Calculated properties

Compound; Space group; Case; Theory; Remark; V/N [Å³/atom]; experimental value
BaPbSn2O6; P4/mmm, no. 123; -1.6% uniaxial strain along [110]; DFT (PBEsol); -; 13.7; -
NaLaFeTaO6; F-43m, no. 216; -; DFT (PBEsol); doubtful; 12.1; -
SnCSi; C2/m, no. 12; -; PET-OMat-S (machine-learned potential); -; 17.4; -
Hf3Ta2Se8Te2; P3m1, no. 156; at 1.5 GPa; r2SCAN+D3(BJ); -; 23.8; -
ordered In0.5Ga0.5As; R-3m, no. 166; -0.8% biaxial strain in the (0001) plane; PBE+D4; -; 20.8; -
AgCuNiSn; F-43m, no. 216; -; DFT (PBEsol); -; 14.8; -
chalcopyrite CuGaS2; I-42d; -; r2SCAN meta-GGA; -; 18.6; volume = 18.75 Å³/atom (diffraction)
PbZrO3; Amm2, no. 38; -1.6% uniaxial strain along [100]; PET-OMAD-S+D3(BJ) (machine-learned potential); -; 14.0; unstrained PbZrO3 (Amm2): volume = 14.36 Å³/atom (diffraction)
ordered PbS0.5Se0.5; R-3m, no. 166; +1.5% biaxial strain in the (0001) plane; DFT (PBEsol); -; 27.4; -
alpha-Sn2P2O7; -; -; DFT (PBEsol); -; 15.1; Sn2P2O7 (P-1): volume = 15.19 Å³/atom (293 K, diffraction)
Na2Si2Se5; Cmcm, no. 63; -; PET-OMat-S+D3(BJ) (machine-learned potential); -; 25.8; -
MgCuBiBr; P4/mmm, no. 123; -; DFT-LDA; -; 22.8; -
cubic PbHfO3; -; -; PW91; -; 14.4; PbHfO3 (Pbam): volume = 13.97 Å³/atom (diffraction)
baddeleyite TiO2; -; -; PET-OMat-S (machine-learned potential); -; 10.0; volume = 8.68 Å³/atom (diffraction)
TiNbC2; R-3m, no. 166; -; DFT (PBEsol); -; 10.5; -
Y2Ni3Ge4; Cmce, no. 64; -; DFT (PBE); -; 16.3; -
Nb4BPTe2; P-3m1, no. 164; -; DFT (PBE); -; 18.1; -
ordered In0.25Al0.75N; Pm, no. 6; +4.5% biaxial strain in the (001) plane; DFT (PBE); -; 12.6; -
beta-Ta; P42/mnm; -3% uniaxial strain along [001]; DFT (PBEsol); -; 17.9; unstrained Ta (P-421m): volume = 18.41 Å³/atom (diffraction)
Zn3SeTe2; I-4m2; +2.4% uniaxial strain along [001]; Stillinger-Weber (force field); -; 26.7; -
ordered W0.5Mo0.5S2; P-6m2, no. 187; +2% biaxial strain in the (0001) plane; PBE+D3(BJ); -; 17.9; -
Ba4Zr3SnO12; P4/mmm, no. 123; -; MACE-MPA-0 (machine-learned potential); -; 15.3; -
ordered Hf0.5Zr0.5O2; P-4m2, no. 115; +2.4% uniaxial strain along [001]; revPBE; -; 11.8; -
BaCd2Sb2; P-3m1, no. 164; -; PET-MAD-S 1.6 (machine-learned potential); -; 32.7; -